Calculations on HfSnSe4 (P2/m, monoclinic) (4 GPa) with PBE+D3(BJ) yield a volume of 23.0 Å³/atom.
Calculations on Mg2Zn2S3Se (P1, triclinic) (ordered P1 structure with 50% unlike-atom pairs) with GGA-PBE (remark: doubtful: it relaxed to a cell whose proportions differ from the given one's by over 8%) yield a volume of 22.4 Å³/atom.
With PET-OMAD-S (machine-learned potential), we obtain for Y2InGaS6 (P-6m2) (at 16 GPa) a volume of 20.0 Å³/atom.
As measured, CuAlS2 (I-42d) has a volume of 18.57 Å³/atom (diffraction). With GGA-PBE, we obtain for chalcopyrite CuAlS2 a volume of 18.8 Å³/atom.
Calculations on Sc3Co13B2 (P6/mmm) with GGA-PBE yield a volume of 12.1 Å³/atom.
In experiments on Cr (Im-3m) at ambient pressure, the volume is 11.99 Å³/atom (diffraction). Calculations on α-Cr (6 GPa) with GGA-PBEsol yield a volume of 10.9 Å³/atom.
With r²SCAN, we obtain for In8SeSTe6 (Cmm2, orthorhombic) a volume of 32.1 Å³/atom.
With PET-OMat-S (machine-learned potential), we obtain for TiMoAl6 (C2/m) a volume of 15.4 Å³/atom.